Calculated properties

| Formula | Space group | Case | Method | Remark | Result | expt. |
|---|---|---|---|---|---|---|
| rhombohedral Sb2V3 | R-3m | +2% biaxial strain in the (0001) plane | PBEsol | - | density of states N(E) averaged over approximately EF ± 0.2 eV 0.918 states/eV per atom | - |
| rhombohedral BiNaS2 | R-3m | - | PBE+D3 | - | V/N 24.1 Å^3/atom | - |
| tetragonal CoLa2O4 | I4/mmm | +2% uniaxial strain along [100] | PET-OMat-S (machine-learned potential) | - | strain energy 2.393 meV per atom; axial stress under uniaxial loading (tensile positive) 2.781 GPa | - |
| rutile TiO2 | P42/mnm | - | WC | - | theoretical E_gap 1.85 eV | band gap = 3.0 eV (rutile) |
| trigonal AlLaO3 | P3m1 | - | SevenNet-0 (machine-learned potential) | doubtful: it relaxed to a cell whose proportions differ from the given one's by over 8% | V/N 14.1 Å^3/atom | AlLaO3 (Pm-3m): volume = 11.11 Å³/atom (diffraction) |
| tetragonal AgIn2Sn2 | I4mm | - | PBE+D3(BJ) | - | V/N 24.6 Å^3/atom | - |
| orthorhombic HfSi4Ti2Zr | Pmmm | at 5 GPa | PBEsol | - | density of states N(E) averaged over approximately EF ± 0.2 eV 0.532 states/eV per atom | - |
| rhombohedral InLaSeTe | R3m | on the lattice of LaInSTe | HSE06@PBE | - | theoretical E_gap 0.60 eV | - |